V3Mn3SnPb (P3m1), 2 + 2 superlattice by DFT-PBEsol => magnetic moment 0.3 μB per atom
intermetallic Ag2CuIn (Pmm2) by MACE-MPA-0 (machine-learned potential) => bulk modulus 78 GPa
YNiIr (Pma2), 2 + 2 superlattice by DFT-PBEsol => density of states within about 0.4 eV of the Fermi level 0.768 states/eV per atom
Y2TaNbO8 (P-4m2), 1 + 1 superlattice by optB88-vdW (remark: doubtful: it includes the strain energy of another functional's geometry) => formation energy -3.4 eV per atom
Al3PSb2 (Imm2) by DFT (LDA) (remark: doubtful: it includes the strain energy of another functional's geometry) => formation energy -0.3 eV per atom
aluminum indium gallium antimonide (AlInGa2Sb4) (P3m1), m/n superlattice, m = 1, n = 1 by PET-OMat-S (machine-learned potential) => volume 32 Å³ per atom
Li2Al2P2IBr (P3m1), m/n superlattice, m = 2, n = 2 by DFT-PBEsol => formation energy -0.2 eV per atom
intermetallic Li2MgAg (Pmmm), m/n superlattice, m = 3, n = 3 by DFT-PBE (remark: doubtful: the k-mesh, or the interpolation on it, may be too coarse) => density of states within about 0.4 eV of the Fermi level 0.325 states/eV per atom
ZrSnSe2S2 (P3m1), m/n superlattice, m = 4, n = 4 by DFT (r2SCAN) => calculated band gap 0.5 eV
potassium lanthanum ruthenium oxide (KLaRu2O6) (P4/mmm) by MS2 => density of states within about 0.4 eV of the Fermi level 0.455 states/eV per atom, spin polarisation near the Fermi level 4.52 %
orthorhombic silicon(IV) sulfide by PBE+D3(BJ) => density 2.156 g/cm³, mean distance to the nearest neighbour 2.140 Å, lattice constant a 5.392 Å, lattice constant b 9.543 Å, lattice constant c 5.520 Å, mean distance from S to its 2 nearest neighbours 2.140 Å; vs observed: density = 2020 kg/m³ (298 K), a = 5.564 Å (structure determination, on the paper's own axes)
Ga2SbAs (P-4m2), m/n superlattice, m = 3, n = 3 by DFT-PBE (remark: doubtful: the k-mesh, or the interpolation on it, may be too coarse) => shear modulus (Hill average) 31.14 GPa, Young's modulus (Hill average) 77.78 GPa, Poisson's ratio (Hill average) 0.249, Vickers hardness (empirical estimate) 4.701 GPa, longitudinal speed of sound in a polycrystal 4.229 km/s, transverse speed of sound in a polycrystal 2.444 km/s
InBSb2 (P-4m2) by DFT-PBEsol => calculated band gap 0.0 eV
intermetallic BaAgBi (P63/mmc) by DFT-PBE => shear modulus (Hill average) 20.91 GPa, Young's modulus (Hill average) 51.87 GPa, elastic constant C11 76.72 GPa, elastic constant C12 29.09 GPa, elastic constant C13 15.30 GPa, elastic constant C33 43.37 GPa
NaCl-type calcium monotelluride by DFT-PBE => hole mass (harmonic mean over directions) 0.309 m_e
intermetallic CaAlIn (Imma), m/n superlattice, m = 1, n = 1 by PET-OMat-S (machine-learned potential) => formation energy -0.3 eV per atom
SbBiSeTe2, 2D sheet, bilayer, 0° twist, Te atop Te by PBE+D3 => ionization energy 5.1 eV
Ga3PAsSb (P3m1) by DFT-PBE (remark: doubtful: it includes the strain energy of another functional's geometry) => formation energy -0.2 eV per atom
hafnium zirconium chloride (HfZrCl8) (P-1), m/n superlattice, m = 2, n = 2 by PBE+D3(BJ) (remark: doubtful) => electron effective mass 4.90 electron masses
intermetallic Ti2PdZn (P4/mmm) by DFT (r2SCAN) => density of states within about 0.4 eV of the Fermi level 1.004 states/eV per atom
CuAu-ordered Ga2AsP (P-4m2) by PBE0@PBE => calculated band gap 2.3 eV; vs observed: Ga2AsP (alloy, F-43m): band gap = 2.0 eV (300 K)
titanium platinum silicide (TiPtSi) (F-43m) by PET-OMAD-S+D3(BJ) (machine-learned potential) => volume 16 Å³ per atom
Li2NbBiO6 (R32), 2 + 2 superlattice by DFT-PBE => formation energy -1.9 eV per atom
4H-metallic silver by WC => volume 17 Å³ per atom; vs observed: volume = 18.04 Å³/atom (diffraction)